Computed values

Crystal	Symmetry	System	Method	Remark	Result	experimental value
Al4CoZnO8	F-43m	-	DFT-HSE06	-	optical dielectric constant 3.23; index of refraction (n) 1.80; linear birefringence 0.000; sub-gap reflectivity R 0.081; clamped-ion polarisability 13.5 Å³ per formula unit	-
SnBa2Te2S2	P2_1/m	-	r²SCAN+rVV10	-	per-axis rms displacement of Ba atoms from equilibrium at 0 K 0.043 Å; per-axis rms displacement of Sn atoms from equilibrium at 0 K 0.040 Å; per-axis rms displacement of Te atoms from equilibrium at 0 K 0.047 Å; per-axis rms displacement of S atoms from equilibrium at 0 K 0.056 Å	-
Bi2B8O15	P-1	CB electrons	r²SCAN with spin–orbit coupling	The electrons are so heavy that they may hop rather than move in bands, which the calculation assumes	thermoelectric power (TEP) at 900 K with doping of 1e+18 per cubic centimetre -776 uV/K; thermoelectric power (TEP) at 900 K with doping of 1e+19 per cubic centimetre -577 uV/K; thermoelectric power (TEP) at 900 K with doping of 1e+20 per cubic centimetre -378 uV/K; thermoelectric power (TEP) at 900 K with doping of 1e+21 per cubic centimetre -178 uV/K	-
KMgBi	P4/nmm	-	r²SCAN+rVV10	without LO-TO splitting	ω_max(Γ) 255 cm⁻¹	-
Ba2SnS4	P21/c	holes	HSE06 with spin–orbit coupling	-	thermoelectric power (TEP) at 300 K with doping of 1e+18 per cubic centimetre 672 uV/K; thermoelectric power (TEP) at 300 K with doping of 1e+19 per cubic centimetre 474 uV/K; thermoelectric power (TEP) at 300 K with doping of 1e+20 per cubic centimetre 279 uV/K; thermoelectric power (TEP) at 300 K with doping of 1e+21 per cubic centimetre 89 uV/K	-
AlPSe4	P-42c	at T = 300 K	r²SCAN+rVV10	-	median velocity of phonons carrying heat along the worst-conducting direction 1.3 km s⁻¹; median τ of heat-carrying phonons along the direction of lowest κ 15 ps	-
HgCuBa2O4	P4/mmm	-	DFT-r2SCAN	-	computed direct gap Eg^dir 1.26 eV; computed band gap with SOC 0.34 eV	-
Mo6WV	P4/mmm	-	DFT-r2SCAN	-	a-axis plasma energy 7.0 eV; ωp (E ∥ c) 6.9 eV	-
AuBa2Sb	Fm-3m	hole carriers	HSE06 with spin–orbit coupling	-	thermoelectric power (TEP) at 900 K with doping of 1e+18 per cubic centimetre 357 uV/K; thermoelectric power (TEP) at 900 K with doping of 1e+19 per cubic centimetre 483 uV/K; thermoelectric power (TEP) at 900 K with doping of 1e+20 per cubic centimetre 296 uV/K; thermoelectric power (TEP) at 900 K with doping of 1e+21 per cubic centimetre 127 uV/K	-
Pt2NiZnO6	Cmmm	at T = 600 K	r²SCAN+U	-	frequency below which phonons contribute 50% of κL in 100 nm grains 121 cm⁻¹; frequency below which phonons contribute 90% of κL in 100 nm grains 382 cm⁻¹	-
UCdO4	Cmmm	-	DFT-r2SCAN	-	electron Fröhlich parameter αe 6.58; Fröhlich α (holes) 4.10; binding energy of the hole polaron 270 meV; hole-polaron mass m_pol 10 m_e; average LO phonon energy 63 meV	-
GdK2F5	Pnma	-	DFT-r2SCAN	-	F_vib including zero-point energy at 50 K 38 meV/atom; F_vib including zero-point energy at 100 K 35 meV/atom; F_vib including zero-point energy at 200 K 19 meV/atom; F_vib including zero-point energy at 298 K -7 meV/atom; F_vib including zero-point energy at 600 K -129 meV/atom; F_vib including zero-point energy at 1000 K -350 meV/atom	-
IrYSr3O6	R-3c	at T = 300 K	DFT-r2SCAN	-	median free path ℓ of the phonons that carry heat 25 nm; median phonon group velocity (heat-carrying modes) 2.9 km s⁻¹; median lifetime of the phonons responsible for heat conduction 7.4 ps	-
ZnCd3S4	P-43m	at T = 300 K	DFT-r2SCAN	-	frequency below which phonons contribute 50% of κL 37 cm⁻¹; frequency below which phonons contribute 90% of κL 76 cm⁻¹	-
CeSiO4	I4_1/amd	-	DFT-r2SCAN	-	ΔEf -3.35 eV per atom	formation enthalpy = -1972 kJ/mol (powder, 298 K, oxide melt solution calorimetry)
Cu3TaTe2S2	Cmm2	-	DFT-r2SCAN	-	energy above the convex hull 5 meV/atom; cohesive energy Ec 4.28 eV per atom; ρ 6.09 g/cc; formation energy per atom including spin-orbit coupling -0.519 eV per atom	-
AlMnY3S7	P6_3	at T = 300 K	DFT-r2SCAN	-	median free path ℓ of the phonons that carry heat 36 nm; median phonon group velocity (heat-carrying modes) 2.8 km s⁻¹; median lifetime of the phonons responsible for heat conduction 10 ps	-
PrKTe4	P4/nbm	-	r²SCAN+rVV10	-	average self-force constant of K 27 N/m; average self-force constant of Pr 105 N/m; average self-force constant of Te 81 N/m	-
PdBa	Cmcm	-	r²SCAN with spin–orbit coupling	The undoped crystal's own electrons and holes change the coefficient by 10 μV/K or more up to 10²⁰ per cm³ at 300 K, up to 10²¹ at 600 K and up to 10²¹ at 900 K, and the second set's often at heavier doping and lower temperature too. Those values hang on the overlap, and on giving electrons and holes the same relaxation time	σ/τ (undoped, 300 K) 46 ×10¹⁸ per Ω m s; σ/τ (undoped, 600 K) 53 ×10¹⁸ per Ω m s; σ/τ (undoped, 900 K) 65 ×10¹⁸ per Ω m s	-
W2LuCsO8	P2/c	at T = 600 K	DFT-r2SCAN	-	median free path ℓ of the phonons that carry heat 3.2 nm; median phonon group velocity (heat-carrying modes) 1.9 km s⁻¹; median lifetime of the phonons responsible for heat conduction 2.3 ps	-
Pd2Y2O7	Fd-3m	-	DFT-r2SCAN	-	energy above the convex hull 0.0 meV/atom; cohesive energy Ec 5.45 eV per atom; ρ 6.40 g/cc	-
Pd2CsF5	Imma	-	DFT-r2SCAN	-	total magnetic moment per atom 0.00 μ_B/atom	-
FeEu2H6	Fm-3m	-	DFT-HSE06	-	optical dielectric constant 4.85; index of refraction (n) 2.20; linear birefringence 0.000; sub-gap reflectivity R 0.141; clamped-ion polarisability 12.8 Å³ per formula unit	-
Cs2LiFeC6N6	Fm-3m	-	DFT-r2SCAN	has imaginary modes; without LO-TO splitting	ω_max(Γ) 2195 cm⁻¹	-
melilite-type MgEu2Si2O7	-	-	DFT-r2SCAN	-	mean vibrational frequency 420 cm⁻¹; Debye temperature from the mean lattice vibrational frequency 807 K; width of the widest forbidden frequency range between phonon bands 184 cm⁻¹; zero-point energy correction 78.2 meV/atom; constant-volume specific heat (Cv, 298 K) 0.425 J g⁻¹ K⁻¹	-
GaScZn3O6	R3m	-	DFT-r2SCAN	-	wavenumber of the most intense Raman band 379 cm⁻¹; area % of the strongest Raman peak 45; scattering efficiency of the strongest Raman-active phonon 59 ×10⁻⁹ per cm per sr; differential Raman cross section per unit volume summed over all lines 130 ×10⁻⁹ per cm per sr; ⟨ε∞⟩ 4.05	-
BaPtSi	P213	-	DFT-r2SCAN	-	ħω_max 45 meV	-
τ7-Al3Fe2Si3	-	-	DFT-r2SCAN	-	F_vib including zero-point energy at 50 K 53 meV/atom; F_vib including zero-point energy at 100 K 52 meV/atom; F_vib including zero-point energy at 200 K 43 meV/atom; F_vib including zero-point energy at 298 K 25 meV/atom; F_vib including zero-point energy at 600 K -68 meV/atom; F_vib including zero-point energy at 1000 K -249 meV/atom	-
AuLiF6	R-3	-	DFT-r2SCAN	-	F_vib including zero-point energy at 50 K 57 meV/atom; F_vib including zero-point energy at 100 K 55 meV/atom; F_vib including zero-point energy at 200 K 42 meV/atom; F_vib including zero-point energy at 298 K 22 meV/atom; F_vib including zero-point energy at 600 K -79 meV/atom; F_vib including zero-point energy at 1000 K -269 meV/atom	-
LuTa7O19	P-6c2	at 300 K	DFT-r2SCAN	-	frequency below which phonons contribute 50% of κL in 100 nm grains 91 cm⁻¹; frequency below which phonons contribute 90% of κL in 100 nm grains 338 cm⁻¹	-
RbAsO2	Pbcm	-	DFT-r2SCAN	-	average self-force constant of Rb 44 N/m; average self-force constant of As 404 N/m; average self-force constant of O 204 N/m	-
LaMnSbO6	P312	-	r²SCAN+U	-	volume 13.2 Å^3/atom	-